First-principles data

Within BLYP, Cs3TiF7 [P4/mbm] (+2.4% biaxial strain in the (001) plane) (remark: doubtful) is found to have a hole eff. mass (directional harmonic avg.) of 3.233 m0.
Within LDA, MoRuSe2Te2 [P2/m, #10] (2 GPa) is found to have a volume of 21 Å³ per atom.
Cs6OCl4 [R-3c, #167] (-2% biaxial strain parallel to (0001)) was studied in HSE06, where its computed band-gap energy equals 3.2 eV.
Au3Cu2Ag3 [P-4m2, #115] (-1.5% biaxial strain parallel to (001)) was studied in EAM (force field), where its volume equals 16 Å³ per atom.
molybdenum (Mo) [Fm-3m, #225] was studied in PBE, where its volume equals 16 Å³ per atom. In experiments on Mo (Im-3m), the volume is 15.57 Å³/atom (diffraction).
zincblende gallium mononitride (lattice parameters set to AlN values) was studied in PBEsol, where its εs equals 9. As measured, unstrained GaN (zincblende, F-43m) has a static permittivity of 9.3.
Within PBE, LiMn2Te4 [Fd-3m] is found to have a computed band-gap energy of 0.0 eV.
Within HSE06@PBE, ordered GaSe0.5S0.5 [P-6m2, #187] (-1.5% biaxial strain parallel to (0001), zero out-of-plane strain) is found to have a computed minimum direct energy gap of 2.174 eV.
In2AlGaSb4 [Pm] was studied in PET-OMat-S (machine-learned potential), where its lowest zone-center optical phonon frequency (negative if imaginary) equals 32.93 1/cm.
Within r2SCAN, LaPb2TaO6 [C2/m, #12] is found to have a hole eff. mass (directional harmonic avg.) of 0.884 m0.
Within revPBE, Sr2ZrNbO6 [P4/mmm] is found to have a density of states within about 0.2 eV of the Fermi energy of 0.232 states/eV per atom.
Mg7MnAs4 [P-42m, #111] (3 GPa) was studied in r²SCAN+rVV10, where its density of states within about 0.4 eV of the Fermi energy equals 0.394 states/eV per atom, its spin polarization ratio near the Fermi energy equals -27.77 % and its largest atomic spin magnetic moment equals 3.612 μB.
Sc2AsPO8 [I-4m2] (+1.5% biaxial strain in the (001) plane, other dimensions held) was studied in r2SCAN, where its computed band-gap energy equals 4.7 eV.
Within LDA, ordered SnS0.5Se0.5 [Cm, #8] is found to have a volume of 24 Å³ per atom.
PdNi [P-6m2, #187] (+2.25% biaxial strain parallel to (10-10)) was studied in MEAM (force field), where its volume equals 14 Å³ per atom.
ordered PbZr0.5Ti0.5O3 [Pmm2, #25] (+1% biaxial strain parallel to (010)) was studied in RPBE (remark: doubtful: it includes the strain energy of another functional's geometry), where its E_strain equals -2.968 meV atom⁻¹.